{"compound": "Zr4TiNbN6", "space_group": "P3m1", "system": "neutral Nb-on-Zr antisite (site 4 of 4), 48-atom cell", "method": "DFT-PBEsol", "remark": "doubtful: the cells may differ in a second way, such as a distortion that only some of them made, so their differences needn't come from the stated change", "density of states within about 0.4 eV of the Fermi level [states/eV per atom]": 0.363}
{"compound": "Zn4Ge4Te3Se", "space_group": "P3m1", "method": "vdW-DF3-opt2", "formation energy [eV per atom]": 0.01}
{"compound": "Sr2Pt4Al3Si", "space_group": "C222", "system": "Ni_{Al} defect (4-fold site), 1/9 substitution", "method": "DFT-r2SCAN", "density of states within about 0.4 eV of the Fermi level [states/eV per atom]": 0.456}
{"compound": "Zr3Se4Te2", "system": "S_{Te} defect in a sheet, 10% S substitution", "method": "DFT-PBEsol", "work function [eV]": 5.10}
{"compound": "ScFeSi", "space_group": "P4/nmm", "system": "neutral v_{Si} defect, 24-site supercell, all Δμ = 0 relative to the elemental phases", "method": "DFT-r2SCAN", "remark": "doubtful", "formation energy [eV]": 3.06}
{"compound": "HfTaSe", "space_group": "P4/nmm", "system": "two-dimensional (2D) nanosheet, 3L", "method": "r²SCAN+D3(BJ)", "mean distance to the nearest neighbour [Å]": 2.743, "height between the outermost atoms [Å]": 26.71, "mean spacing of the layers [Å]": 9.773}
{"compound": "SrCaZr2N4", "space_group": "Imma", "method": "DFT-r2SCAN", "density of states within about 0.4 eV of the Fermi level [states/eV per atom]": 0.147}
{"compound": "Hf4GePN2", "space_group": "P-6m2", "system": "(11-20) surface, 4.9 Å film", "method": "DFT-PBEsol", "work function [eV]": 3.61}
{"compound": "Mn3TeO8", "space_group": "P2", "system": "neutral v_{Mn} defect (site 3 of 3), 24-atom simulation cell", "method": "HSEsol", "net spin moment of the cell [μB]": 15, "largest spin moment on one atom [μB]": 2.859}
{"compound": "LaPdIn2", "space_group": "Cmcm", "lab value": "volume = 23.24 Å³/atom (diffraction)", "method": "DFT-PBEsol", "volume [Å³ per atom]": 23.0}
{"compound": "Na2RuF6", "space_group": "P-31m", "system": "neutral F vacancy, 27-atom cell", "method": "HSE03", "net spin moment of the cell [μB]": 7, "largest spin moment on one atom [μB]": 2.017}
{"compound": "Ti2FeIn", "space_group": "P-1", "method": "HSE03", "density of states within about 0.4 eV of the Fermi level [states/eV per atom]": 0.527}